DFT results

| compound | space group | system | measured | method | remark | result |
|---|---|---|---|---|---|---|
| IrZrSr₂O₆ | #12 | - | - | r2SCAN meta-GGA | doubtful: two programs disagree under PBEsol | spin polarization ratio near the Fermi energy -90.76 % |
| NpSbTe | #129 | - | - | r2SCAN meta-GGA | - | mean atomic volume 29.4 Å³/atom |
| BeCN₂ | #122 | - | - | mBEEF | - | orientationally averaged effective hole mass (harmonic average) 1.863 mₑ |
| C₁₀H₁₂Br₂CuN₄O₂ | #2 | at a pressure of 2 GPa | C10H12Br2CuN4O2 (P-1) at ambient pressure: volume = 10.84 Å³/atom (123 K, diffraction) | rVV10 | - | mean atomic volume 9.7 Å³/atom |
| NbBaSr₂O₆ | #12 | cell parameters taken from Sr₂CaNbO₆ | - | r2SCAN meta-GGA | - | mean density of states in a window of roughly ±0.2 eV centred on EF 0.887 states/eV per atom |
| Cd₃HgSe₂Te₂ | #160 | - | - | r2SCAN meta-GGA | - | crystal density 6.145 g/cc; mean nearest-neighbour (NN) spacing 2.712 angstrom; a-axis length 4.499 angstrom; c lattice constant 43.99 angstrom; average Cd-site bond length (4 nearest neighbors) 2.750 angstrom |
| Ag₂KCs₃As₂ | #6 | - | - | PET-MAD-S 1.6+D3(BJ) (machine-learned potential) | - | modulus of rigidity (Hill average) 9.14 GPa; E_VRH 23.89 GPa; Poisson's ratio from the Hill-averaged bulk and shear moduli 0.307; speed of sound (longitudinal, polycrystalline) 2.588 km s⁻¹; aggregate shear-wave velocity VS 1.367 km s⁻¹; Debye temperature ΘD from the average sound velocity 140.3 K |
| SnCrSrBaO₆ | #216 | - | - | GAM | - | formation enthalpy -1.90 eV atom⁻¹ |